We ran PBE on Cd substituting for Ag in AgSe [F-43m] (1 in 16) and found that its energy of substitution is -1.2 eV.
When NaLiTaNbO₆ [R3] is calculated with PBE (remark: doubtful), the m_h* (harmonic average over directions) is 3.024 m_0.
When C54 titanium digermanide [Fddd] is calculated with SevenNet-0 (machine-learned potential), the mean atomic volume is 16 Å³ per atom. When it is measured, the volume is 15.97 Å³/atom (diffraction).
We ran PBE on PbSnTe₂ [P4/mmm] and found that its calculated band gap is 0.0 eV.
When PbSiGe₂(112̄0) [R3m] (slab thickness = 6.3 Å) is calculated with PBEsol, the density of states within about 0.2 eV of the Fermi energy is 0.277 states/eV per atom.
When Pb6SSe5 [C2/m] is calculated with MACE-MPA-0 (machine-learned potential), the mean atomic volume is 30 Å³ per atom.
When the (110) surface of GeSe2 [I-42d] (6.4 Å film) is calculated with HSE06@PBE, the calculated smallest direct gap is 2.137 eV. Experiment gives bulk GeSe2 (P21/c) a band gap of 2.5 eV (crystalline).
When Mg3FeF8 [Cmmm] is calculated with HSE06 (remark: doubtful), the calculated maximum gap around the Fermi energy is 4.393 eV.
We ran PET-OMat-S (machine-learned potential) on Al₂InB₃Sb₅As [P1] and found that its bulk modulus K is 60 GPa.
When PbCdSeTe(112̄0) [R3m] (slab thickness = 8.5 Å) is calculated with PET-MAD-S 1.6 (machine-learned potential), the specific surface energy is 0.2 J/m².
We ran PBE on L10 FeNi and found that its net magnetic moment μ is 1.6 μ_B/atom. In experiments on Fe0.5Ni0.5 (alloy, Fm-3m), the saturation moment per atom is 1.65 μB (magnetisation).
We ran HSE06@PBE on LaTaO4 [P2/c] and found that its calculated band gap is 5.9 eV.
When hcp scandium(0001) [P6₃/mmc] (slab thickness = 20.3 Å) is calculated with PBEsol, the density of states within about 0.2 eV of the Fermi energy is 2.272 states/eV per atom.
When a 2D slab of Hf₂Zr₂Se₃S₅ is calculated with PBEsol, the E_mix (reference: HfZrSe₄ and HfZrS₄ sheets of the same type) is 1.590 meV/atom.
When a V_Ga[0] center (next to 1 As and 3 Sb) in Ga₂SbAs [Pmm2] (24-atom supercell) is calculated with PBE, the calculated ε(lowest unoccupied) − ε(highest occupied) is 0.000 eV.
We ran LDA on a V_Al[0] center (site 3 of 7) in Al₇AsSb₆ [R3m] (42-atom supercell) and found that its calculated ε(lowest unoccupied) − ε(highest occupied) is 0.000 eV.